Formula & Space group & Method & Volume [Å³ per atom] & experimental value \\
\hline
RhCuBe$_2$ & P4/mmm & r²SCAN & 10.1 & - \\
LiCuAl & P3m1 & r²SCAN & 13.2 & - \\
KAuI$_2$ & I4/mcm & r2SCAN+rVV10 & 37.9 & - \\
ScAuBe & Pnma & r²SCAN & 16.0 & - \\
ThNF & P4/nmm & HSE06 & 16.0 & - \\
Sn$_3$Mo$_4$Te$_8$Cl$_6$ & P312 & r2SCAN+rVV10 & 28.9 & - \\
Bi$_4$Cl$_3$F & Cm & r2SCAN+D4 & 30.8 & - \\
CaCu5-type YFe$_5$ & - & r²SCAN & 15.0 & volume = 13.90 Å³/atom (diffraction) \\
KSrPSe$_3$S & Pnma & r2SCAN+rVV10 & 28.6 & - \\
Li$_5$SbS$_4$ & Cmc2$_1$ & HSE06 & 18.3 & - \\
HfO$_2$ & P$\bar{3}$m1 & r²SCAN & 14.6 & HfO2 (P21/c): volume = 11.53 Å³/atom (diffraction) \\
YbAc$_2$S$_4$ & I$\bar{4}$2d & r²SCAN & 25.1 & - \\
LiSn$_3$ & R$\bar{3}$m & r²SCAN & 29.9 & - \\
Heusler Co$_2$FeGa & - & r²SCAN & 11.4 & volume = 11.80 Å³/atom (diffraction) \\
Na$_7$Pd$_2$As & C2/m & r²SCAN & 27.0 & - \\
K2NaBP2 & P4/mbm & r2SCAN+rVV10 & 27.2 & K2NaBP2 (C2/m): volume = 27.16 Å³/atom (diffraction) \\